Computed values

r2SCAN predicts that PaIr3B2 [P6/mmm] has a density of 16.92 g/cm³, an energy above competing phases of -38 meV/atom, a cohesive energy of 7.37 eV/atom and a states at Fermi level of 0.27 per eV per atom.
HSE06+D3 gives MgGa<sub>2</sub>Se<sub>4</sub> [No. 164] an energy of formation of -0.92 eV/atom.
LDA predicts that the TiN/AlN/GaN heterostructure under +0% strain with seven AlN monolayers and In in monolayer 3 of the channel (remark: planes in order from the GaN) has a sheet density of 8.88 10¹²/cm², a mean barrier height of 2.05 eV, a least buckling of a nitride plane of 0.55 Å and a depth of the electron gas of 5.56 Å.
r2SCAN+rVV10 predicts that BaCuP [No. 194] has a bulk modulus of 66 GPa, a shear modulus of 42 GPa and a Young's modulus of 104 GPa.
r2SCAN+rVV10 predicts that K<sub>2</sub>PdF<sub>4</sub> [No. 12] has a net moment of 0.00 μB/atom.
HSE06 gives LaPdSbO<sub>6</sub> [No. 149] a calculated least direct gap of 3.60 eV.
r2SCAN predicts that In2O3: In2O3 with 2 Sn added and 3 In removed, in charge state −1, structure fdb4d9 has an energy from the start of -0.45 eV.
r2SCAN gives CaTm2HfS6 [R3] a volume of 23.7 Å³/atom.
GW (G0W0@r2SCAN) predicts that Lu<sub>2</sub>O<sub>2</sub>S [No. 194] has a calculated band gap of 4.62 eV. Measurements on Lu2O2S (P-3m1) find an optical gap of 4.48 eV (at an unstated temperature, by diffuse reflectance, on a powder).
the study of adsorption in BEEF-vdW (on RPBE's structures) gives the NdNiAl(101) surface [No. 62] a spread of the adsorption energy of N over BEEF-vdW's ensemble of 0.35 eV.
r2SCAN gives L10 PtZn a net moment of 0.00 μB/atom.
PBE gives H in Cu doped with 10 ppm Ti at T = 500 °C a migration barrier of 0.355 eV and a trap's binding energy of 0.177 eV.
r2SCAN predicts that Ca<sub>2</sub>LaMg<sub>4</sub>Ge<sub>4</sub> [No. 71] has a density of 4.03 g/cm³, an energy above competing phases of 30 meV/atom, a cohesive energy of 3.39 eV/atom and a states at Fermi level of 0.24 per eV per atom.
r2SCAN predicts that Ra<sub>3</sub>ScRhO<sub>6</sub> [No. 12] has a lead of parallel spins over the best other order of -12 meV per magnetic atom.
r2SCAN+rVV10 gives AgAl<sub>5</sub>S<sub>8</sub> [No. 216] a density of 3.23 g/cm³, an energy above competing phases of 20 meV/atom and a cohesive energy of 4.46 eV/atom. Measurements on Ag0.5Al2.5S4 (alloy, spinel, Fd-3m) find a density of 3.26 g/cm³ (X-ray density).
HSE06 gives Ag<sub>2</sub>ZnBr<sub>4</sub> [No. 70] a calculated least direct gap of 3.14 eV.